DFT-r2SCAN predicts that ordered Ta0.5Nb0.5C [#174] (+1.6% biaxial strain in the (0001) plane) has a cell parameter a of 5.391 angstrom, a cell length c of 5.923 angstrom, a density of 9.955 g/cm³, a ⟨d_NN⟩ of 2.177 angstrom, a minimum first-shell coordination distance d_min of Ta of 2.200 angstrom and a longest Ta bond length in the first coordination shell of 2.227 angstrom. DFT-r2SCAN gives PdPt3SiGe3 [Pm] (-0.5% biaxial strain in the (001) plane) a cell parameter a of 5.708 angstrom, a unit cell dimension b of 3.640 angstrom, a cell length c of 6.150 angstrom, a density of 12.18 g/cm³, a ⟨d_NN⟩ of 2.463 angstrom and a minimum first-shell coordination distance d_min of Ge of 2.473 angstrom. PBE+U gives Ba3Re2MnO9 [#194] a cell parameter a of 5.927 angstrom and a cell length c of 14.13 angstrom. DFT-PBEsol predicts that RhIrO4 [#65] (at 16 GPa) has a cell parameter a of 6.171 angstrom, a unit cell dimension b of 6.208 angstrom, a cell length c of 3.090 angstrom, a density of 10.08 g/cm³, a ⟨d_NN⟩ of 1.907 angstrom and a minimum first-shell coordination distance d_min of Ir of 1.893 angstrom. DFT-PBE gives GeSi2O6 [#5] (+2% uniaxial strain along [001]) a cell parameter a of 8.757 angstrom, a unit cell dimension b of 4.987 angstrom, a cell length c of 5.684 angstrom, a density of 3.008 g/cm³, a ⟨d_NN⟩ of 1.646 angstrom and a minimum first-shell coordination distance d_min of Ge of 1.755 angstrom. DFT-PBEsol predicts that InGa3N3As [#156] has a cell parameter a of 3.439 angstrom, a cell length c of 11.61 angstrom, a density of 6.157 g/cm³ and a ⟨d_NN⟩ of 2.041 angstrom. DFT-PBE predicts that L12 MnPt3 (at 1.5 GPa) has a cell parameter a of 3.919 angstrom, a density of 17.66 g/cm³, a ⟨d_NN⟩ of 2.771 angstrom, a minimum first-shell coordination distance d_min of Mn of 2.771 angstrom, a longest Mn bond length in the first coordination shell of 2.771 angstrom and a volumetric change of -0.686 %. Experimentally, MnPt3 (Pm-3m) at ambient pressure has a = 3.89 Å. DFT-r2SCAN predicts that ordered Ge0.9Si0.1 [#119] (+1.2% biaxial strain in the (001) plane) has a cell parameter a of 4.047 angstrom, a cell length c of 27.92 angstrom, a density of 4.953 g/cm³, a ⟨d_NN⟩ of 2.454 angstrom, a minimum first-shell coordination distance d_min of Si of 2.430 angstrom and a longest Si bond length in the first coordination shell of 2.430 angstrom.